Calculated properties

At the rev-vdW-DF2 level, ZrSe3 in P2_1/m shows a mean atomic volume of 24 Å3/atom. Measurements on it find a volume of 23.89 Å³/atom (diffraction). According to r²SCAN+U, W2ZnCuO8 in P1 has a mean atomic volume of 11 Å3/atom. According to r²SCAN, AlSr2SbO6 in Fm-3m has a mean atomic volume of 12 Å3/atom. According to r²SCAN, U2BiON in I-4m2 has a mean atomic volume of 20 Å3/atom. At the HSE06 level, In4Sb3P in Pmm2 shows a mean atomic volume of 32 Å3/atom. At the r²SCAN level, AlSc3Si2 in Cmcm shows a mean atomic volume of 19 Å3/atom. At the r²SCAN+U level, Ni3Cd3Sb4O16 in P2_1/c shows a mean atomic volume of 12 Å3/atom. According to r²SCAN+U, NiFe2Ti3P6O24 in R3 has a mean atomic volume of 12 Å3/atom. According to r²SCAN+U, Bi3WO7 in C2 has a mean atomic volume of 15 Å3/atom. According to r²SCAN+U+rVV10, V4MgCu3O14 in P1 has a mean atomic volume of 13 Å3/atom. At the r²SCAN level, NiAs-type MoN shows a mean atomic volume of 10 Å3/atom. In experiments on MoN (P63mc), the volume is 10.01 Å³/atom (diffraction). At the r²SCAN level, rock salt CeAs shows a mean atomic volume of 28 Å3/atom. In experiments on it, the volume is 27.82 Å³/atom (diffraction). At the r²SCAN+rVV10 level, Sc4Sb3Te in Pm-3m shows a mean atomic volume of 25 Å3/atom. At the r²SCANh level, MgSn(BO3)2 in R-3 shows a mean atomic volume of 10 Å3/atom. Experimentally, MgSn(BO3)2 (R-3) has a volume of 9.55 Å³/atom (diffraction). According to r²SCAN, RhCu8 in I4/mmm has a mean atomic volume of 12 Å3/atom. According to r²SCAN, Ca2Si3 in Cmcm has a mean atomic volume of 22 Å3/atom. According to r²SCAN+rVV10, BiPr3Te2 in Cmmm has a mean atomic volume of 33 Å3/atom. At the HSE06 level, BiCaLi in Pnma shows a mean atomic volume of 26 Å3/atom. According to r²SCAN, ScRh6GeP3 in P-6 has a mean atomic volume of 14 Å3/atom. At the r²SCAN+rVV10 level, SnAgSe2 in I4_1/amd shows a mean atomic volume of 23 Å3/atom. According to r²SCAN+U, Cr2CaO6 in C2/m has a mean atomic volume of 12 Å3/atom. According to r²SCAN, Sc5Si6 in Cmmm has a mean atomic volume of 18 Å3/atom. At the PBEsol level, Ti2AlC MAX phase in P63/mmc shows a mean atomic volume of 14 Å3/atom. At the r²SCAN level, stannite CdAg2GeSe4 shows a mean atomic volume of 26 Å3/atom. According to r²SCAN, Bi2Sr5Sb2 in Cmce has a mean atomic volume of 37 Å3/atom. According to r²SCAN+rVV10, Sb in Im-3m has a mean atomic volume of 27 Å3/atom. In experiments on Sb (R-3m), the volume is 29.99 Å³/atom (78 K, diffraction). According to rev-vdW-DF2, AgAsSe2 in R-3m has a mean atomic volume of 21 Å3/atom. As measured, it has a volume of 22.54 Å³/atom (diffraction). At the r²SCAN level, AuSc3O in Imma shows a mean atomic volume of 17 Å3/atom. At the r²SCAN level, β-AlLi in Fd-3m shows a mean atomic volume of 16 Å3/atom. At the r²SCAN level, FeMn2Si in F-43m shows a mean atomic volume of 11 Å3/atom. At the r²SCAN level, Pt6ZrSc in P6_3/mmc shows a mean atomic volume of 16 Å3/atom. At the r²SCAN level, NaBa3PdO6 in R-3c shows a mean atomic volume of 16 Å3/atom.